Mo4Se5S3 (#8), -1% uniaxial strain along [010] | r2SCAN+D3(BJ) | hole effective mass mh* harmonically averaged over directions: 0.875 m0 | strain energy: 1.226 meV atom⁻¹ | σ_uniaxial (tensile > 0): -1.928 GPa
Co3Al (#164) | PBE | a-axis lattice constant: 2.593 Å | lattice parameter c: 7.939 Å | ρ: 7.322 g/cm³ | average nearest-neighbor distance: 2.474 Å | shortest bond length from Al to its first coordination sphere: 2.510 Å | longest Al–X distance (X = first-shell neighbor): 2.593 Å
HfTi7Si7Ge (Pm), at 3 GPa | r²SCAN | D(E) averaged from about 0.4 eV below to about 0.4 eV above EF: 0.351 states/eV per atom
CdI2-type tin diselenide, -1.5% biaxial strain in the (0001) plane | r2SCAN+D3(BJ) | calculated bandgap: 0.73 eV [expt.: unstrained SnSe2 (1T layered hexagonal (trigonal), P-3m1): band gap 1.0 eV (optical absorption)]
Ni3Zn3Sn2 (#25) | rSCAN | D(E) averaged from about 0.2 eV below to about 0.2 eV above EF: 0.424 states/eV per atom
Cu2NiSn (Cmcm) | PBE | D(E) averaged from about 0.2 eV below to about 0.2 eV above EF: 0.464 states/eV per atom
β-sodium disulfide, at 2 GPa | optB88-vdW | electron effective mass m*: 0.48 m0
molybdenum mononitride (MoN) (#194) | PBE | a-axis lattice constant: 2.860 Å | lattice parameter c: 11.41 Å | ρ: 9.035 g/cm³ | average nearest-neighbor distance: 2.166 Å [expt.: MoN (phase not stated): density 9180 kg/m³]